Computed values

PdAu2Zn (space group I-4m2)
functional: HSEsol
calculated band gap: 0.00 eV

rhombohedral NbKO<sub>3</sub> (space group R3m), +1% biaxial strain in the (11-20) plane
functional: HSE06
calculated band gap: 3.73 eV

Co<sub>2</sub>MgCa<sub>2</sub> (space group Immm), on the lattice of Ca2MgRh2
functional: PBEsol
calculated band gap: 0.00 eV

NaLaSSe (space group R3m)
functional: HSE06
calculated band gap: 3.17 eV

BiLi<sub>2</sub>Cs (space group Pmmn)
functional: WC
calculated band gap: 0.39 eV

ordered Sn<sub>0.5</sub>Ge<sub>0.5</sub> (space group P6<sub>3</sub>mc), +0.5% uniaxial strain along [0001]
functional: PBEsol
calculated band gap: 0.00 eV

tetradymite-type Bi<sub>2</sub>Se<sub>2</sub>Te, at 6 GPa
functional: PBEsol+D3(BJ)
calculated band gap: 0.41 eV
measured: Bi2Se2Te (alloy, R-3m) at ambient pressure: band gap 0.25 eV (ARPES at 10-80 K)

Al<sub>2</sub>K<sub>2</sub>Se<sub>3</sub>Te (space group C2), on the lattice of Ag2Al2Se3Te
functional: HSE06
calculated band gap: 2.86 eV